DFT results

BLYP gives Mg4ZnSSe4 in P1 (-3% uniaxial strain along [001], other dimensions held) a mean electron mass of 0.20 m_e. DFT (LDA) gives ZrRuSi in P-62m (+1.5% uniaxial strain along [11-20]) a density of states within about 0.2 eV of the Fermi level of 0.488 states/eV per atom. hybrid DFT (HSE06) predicts that KCrOsO6 in P312 has a net moment of 0.3 μB/atom. r2SCAN-L gives Co3PtNi2 in I41/amd (under biaxial strain of +2.4% in the (001) plane) a net moment of 1.2 μB/atom. optB88-vdW predicts that Rb4HfS4 in I-42m (at 4 GPa) has a theoretical smallest direct gap of 2.957 eV. PBEsol+D3 gives RbBeSb in P63/mmc a theoretical band gap of 0.6 eV. r2SCAN+D3(BJ) predicts that ZrSnS2Se2 in Cm has a density of states within about 0.2 eV of the Fermi level of 0.081 states/eV per atom. hybrid DFT (HSE06) predicts that Zn2CrS4 in Aem2 has a largest spin moment on one atom of 2.462 μB. DFT-PBEsol predicts that Co4P4Se3S in R3 has a volume of 14 Å³/atom. PET-OMat-S (machine-learned potential) predicts that B2Al2NP3 in P3m1 (-1% uniaxial strain along [11-20]) has an energy relative to the unstrained cell of 0.904 meV/atom and a uniaxial stress, positive in tension of -2.133 GPa. PET-OMat-S (machine-learned potential) predicts that Zr2Ru3IrSi2Ge in Amm2 has a volume of 15 Å³/atom. HISS predicts that Pt4S in P-421c has a theoretical band gap of 0.0 eV. DFT (LDA) predicts that Ta4GaB in P4/mcc has an energy of formation of -0.5 eV/atom. vdW-DF2 predicts that WMo2SnSe8 in P3m1 (using the WMo2VSe8 cell parameters) has a theoretical band gap of 0.0 eV. MACE-MPA-0 (machine-learned potential) predicts that Y6As2Sb3Bi in C2/m has an energy of formation of -1.2 eV/atom. DFT (LDA) gives C6H7NSe3 in P21/m a mean electron mass of 1.89 m_e. rVV10 gives C4H9NO4Se in Pc (under an applied pressure of 4 GPa) a mean electron mass of 1.85 m_e. DFT-PBEsol predicts that Li4H16As3PC4O12 in P1 has a theoretical smallest direct gap of 4.895 eV. hybrid DFT (HSE06) predicts that CaCoSb2 in P4/nmm (under an applied pressure of 2 GPa) has a theoretical band gap of 0.0 eV. OFR2 gives vanadium digermanide (VGe2) in I4/mmm a density of states within about 0.2 eV of the Fermi level of 0.424 states/eV per atom, a mean Fermi velocity of 4.956 10⁵ m/s and an energy relative to the Fddd structure of 6.860 meV/atom. DFT (r2SCAN) gives YRu in Pm-3m (uniaxial [111] strain of -0.75%) a density of states within about 0.2 eV of the Fermi level of 0.672 states/eV per atom, a mean Fermi velocity of 6.908 10⁵ m/s, an energy relative to the unstrained cell of 0.286 meV/atom and a uniaxial stress, positive in tension of -0.695 GPa. DFT (r2SCAN) gives Sc2Ni2Zn in Immm a volume of 16 Å³/atom. MS-B86bl predicts that Zr3Rh in Pm-3n has a density of states within about 0.2 eV of the Fermi level of 1.277 states/eV per atom. r2SCAN+rVV10 gives Cr2Se2ClI in Pmm2 a net moment of 1.0 μB/atom. Experimentally, C4H4N8O2 (P21/c) has a = 7.581, b = 6.325, c = 7.891 Å (single crystal, 153 K, single-crystal X-ray diffraction, on the paper's own axes). HSE06+D3 gives C4H4N8O2 in P21/c (uniaxial [001] strain of -1.2%) a lattice constant a of 7.751 Å, a lattice constant b of 6.321 Å, a lattice constant c of 7.691 Å, a density of 1.792 g/cm³, a mean distance to the nearest neighbour of 1.167 Å and a shortest distance from N to its first shell of neighbours of 1.019 Å. HSEsol gives CsRb2PO4 in I-42m a theoretical smallest direct gap of 5.192 eV. DFT-PBEsol predicts that Zn4NiCuGa2 in P4/mmm has a volume of 14 Å³/atom. HISS predicts that Zr3Ni4Ge2Si2 in Immm (under biaxial strain of +2% in the (010) plane) has a volume of 15 Å³/atom. hybrid DFT (HSE06) predicts that Al7As4Sb3 in R3 has a theoretical smallest direct gap of 2.388 eV and a hole mass (harmonic mean over directions) of 0.238 m_e. As measured, YNi2 (Fd-3m) has a = 7.12 Å (diffraction). DFT-PBEsol predicts that YNi2 in Fd-3m has a density of 7.767 g/cm³, a mean distance to the nearest neighbour of 2.642 Å, a lattice constant a of 7.066 Å and a mean distance from the Ni site to its 6 nearest neighbours of 2.498 Å. SevenNet-l3i5 (machine-learned potential) predicts that Zr8Co6PdPt in P2/m (remark: doubtful: it relaxed to a cell whose proportions differ from the given one's by over 8%) has a volume of 17 Å³/atom. DFT-PBEsol gives Ge3AsO4F3 in R3 (remark: doubtful) a hole mass (harmonic mean over directions) of 2.405 m_e.